First-principles data

Crystal & Space group & Case & lab value & Functional & Remark & Result \\
\hline
(100)-oriented B3 La1 O6 surface & C2/c & - & - & r2SCAN & - & valence band maximum below the vacuum level 6.5 eV \\
H3 K8 O1 & R-3m & - & - & r2SCAN+rVV10 & - & mass density 1.31 g/cm³; signed distance to the hull of all other phases (positive above) 53 meV per atom; cohesive energy 1.86 eV/atom; Fermi-level density of states 0.26 per eV per atom \\
(11-22)-oriented O1 Pb3 Zr5 surface & P6$_{3}$/mcm & - & - & r2SCAN & - & surface energy per unit area 1.2 J/m² \\
O6 Pt1 Te1 Zn1 & P312 & - & - & r2SCAN & - & formation energy from the elements -1.0 eV/atom \\
(100)-oriented Hf5 O32 Pb3 Si8 surface & P-4m2 & - & - & HSE06, as a correction to r2SCAN+rVV10 & - & ionization energy (HSE06) 9.02 eV; EA (HSE06, most stable surface) 5.91 eV \\
Al2 S4 Sr1 & Fddd & - & - & r2SCAN & - & volume 23 Å³ per atom \\
CsSr5N10 & P4/mmm & - & - & PBEsol & - & formation energy from the elements -0.6 eV/atom \\
Au1 Cu16 La7 O32 & P1 & - & - & r2SCAN+U & - & maximum local magnetic moment 0.65 μ_B \\
Ge2 Mg1 Ni2 & I4/mmm & - & - & r2SCAN & - & net magnetic moment μ 0.0 μB/atom \\
(11-23)-oriented Sc2 Te3 surface & R-3 & - & - & the study of adsorption in HSE06+D4 (starting from r2SCAN's structures) & - & ΔE$_{ads}$(CO) at the HSE06-D4 level -0.77 eV \\
Ge1 Mg14 Te16 & I-42m & - & - & r2SCAN+rVV10 & - & formation energy from the elements -0.9 eV/atom \\
SrHf7O15 & P-1 & - & - & r2SCAN & - & volume 12 Å³ per atom \\
Zr3Si3TeSe2 & Cmm2 & - & - & r2SCAN+rVV10 & - & mass density 5.93 g/cm³; signed distance to the hull of all other phases (positive above) 11 meV per atom; cohesive energy 5.58 eV/atom; Fermi-level density of states 0.12 per eV per atom \\
(11-22)-oriented O6 Sr1 Ta2 surface & P-31m & - & - & r2SCAN & - & surface energy per unit area 0.9 J/m² \\
Al2 C5 Sc2 Si2 & R-3m & - & - & HSE06 & - & calculated electronic band gap 0.8 eV \\
Cd1 Nb2 P2 S2 Ta1 & P-6m2 & - & - & r2SCAN & - & average surface energy γ$_{avg}$ of the Wulff particle 0.64 J/m²; Wulff area fraction of the main facet family 71 %; Wulff shape flatness 4.78; equilibrium crystal shape (ECS) elongation 1; Wulff crystal sphericity 0.63; 5 nm particle formation energy -0.871 eV/atom \\
Ga1 N4 P1 Zn2 & P2$_{1}$ & - & - & r2SCAN & - & bulk modulus B$_{0}$ 194 GPa \\
Ag1 Cr1 Te2 & R-3m & - & - & r2SCAN+rVV10 & - & G 21 GPa; elastic modulus 57 GPa \\
hexagonal La$_{2}$O$_{2}$S & P-3m1 & - & - & HSE06 & - & calculated lowest direct bandgap 4.42 eV; calculated band gap with SOC 4.05 eV \\
Hg5 La2 Pd3 & Ibam & - & - & r2SCAN & - & formation energy from the elements -0.5 eV/atom \\
B-type Sc2O3 & C2/m & - & Sc2O3 (Ia-3): volume = 11.89 Å³/atom (296 K, diffraction) & HSE06 & - & volume 11 Å³ per atom \\
(111)-oriented Ce1 Pt3 surface & Pm-3m & - & - & RPBE & - & O adsorption energy (RPBE) 0.48 eV; CO adsorption energy (RPBE) -1.22 eV; relative adsorption energy E$_{ad}$(O) − E$_{ad}$(CO) at the RPBE level 1.70 eV \\
Ga5 Pa1 Pd1 & P4/mmm & - & - & r2SCAN & - & net magnetic moment μ 0.0 μB/atom \\
(102)-oriented In1 Mg2 N4 Nb1 surface & I-42m & - & - & r2SCAN+rVV10 & - & surface energy per unit area 2.1 J/m² \\
Bi13 O24 Y3 & R3 & - & - & r2SCAN & - & calculated electronic band gap 2.8 eV \\
(201)-oriented Hf2 Re6 Y1 surface & Cmcm & - & - & r2SCAN & - & surface energy per unit area 2.9 J/m² \\
Al3 Ca2 La1 O12 Sn2 & I4$_{1}$/acd & - & - & r2SCAN+rVV10 & - & G 80 GPa; elastic modulus 203 GPa \\
Mg2MnO4 & P4122 & (001) surface, on: anion & - & r2SCAN & - & H adsorption energy at an anion site -1.57 eV \\
Mg1 Ni1 O7 P2 & C2 & - & - & r2SCAN+U & - & maximum local magnetic moment 1.74 μ_B; μ_0M_s 0.00 T; min(E$_{non}$-FM) − E$_{FM}$ -2 meV per magnetic atom \\
Mn2 O6 Ti1 & P4$_{2}$/mnm & - & - & r2SCAN & - & formation energy from the elements -2.4 eV/atom \\
(010)-oriented ordered Mg$_{0.25}$Cd$_{0.5}$Zn$_{0.25}$GeN$_{2}$ surface & P1 & against: water & - & band alignment (HSE06, as a correction to r2SCAN+rVV10) & about 0.5 eV less on a face of like energy & band-edge margin for hydrogen production at pH 7 with the HSE06 hybrid functional 0.82 eV; HSE06 limiting driving force for water splitting at pH 7 on the most stable surface 0.82 eV \\
SrNdGaO4 & Pna21 & - & - & rev-vdW-DF2 & - & volume 13 Å³ per atom \\